ThS2 (Fm-3m), neutral Th vacancy, 48-atom cell; r²SCAN; calculated largest energy gap near the Fermi level: 2.158 eV; calculated HOMO-LUMO energy gap ΔEHL: 0.086 eV
Pb3Sn3S4Se2 (P3m1, no. 156), neutral Pb-site vacancy (site 1 of 3), 36-atom cell; B1WC (remark: doubtful: the cells may differ in a second way, such as a distortion that only some of them made, so their differences needn't come from the stated change); calculated largest energy gap near the Fermi level: 0.368 eV
GeBi2Te4 (R-3m, no. 166), K replacing Bi, 1 in 8; HSE; calculated largest energy gap near the Fermi level: 1.001 eV; calculated HOMO-LUMO energy gap ΔEHL: 0.000 eV; vs observed: undoped GeBi2Te4 (R-3m): band gap = 0.2 eV (0 K)
Ba2WO5 (Pnma); DSH; calculated largest energy gap near the Fermi level: 5.503 eV; calculated HOMO-LUMO energy gap ΔEHL: 5.503 eV; vs observed: band gap = 3.9 eV (powder, UV-vis diffuse reflectance)
Cs2AgNbSe4 (Fddd), Sn substituting for Nb, 1 in 4; revM06 (remark: doubtful: the run may have ended in a false, metastable or unconverged electronic or spin state); calculated largest energy gap near the Fermi level: 2.956 eV; calculated HOMO-LUMO energy gap ΔEHL: 0.000 eV; highest spin magnetic moment among all atomic sites: 0.130 Bohr magnetons
GeSi7 (P-4m2, no. 115), neutral Ge-on-Si antisite defect (site 1 of 4), 64-atom cell; optB88-vdW; calculated largest energy gap near the Fermi level: 0.612 eV; calculated HOMO-LUMO energy gap ΔEHL: 0.612 eV
Mg11PbGe12O36 (C2, no. 5); HSE; calculated largest energy gap near the Fermi level: 2.999 eV; calculated HOMO-LUMO energy gap ΔEHL: 2.999 eV
KPuCO5 (P63/mmc, no. 194); HISS; calculated largest energy gap near the Fermi level: 6.076 eV; calculated HOMO-LUMO energy gap ΔEHL: 6.076 eV; highest spin magnetic moment among all atomic sites: 2.439 Bohr magnetons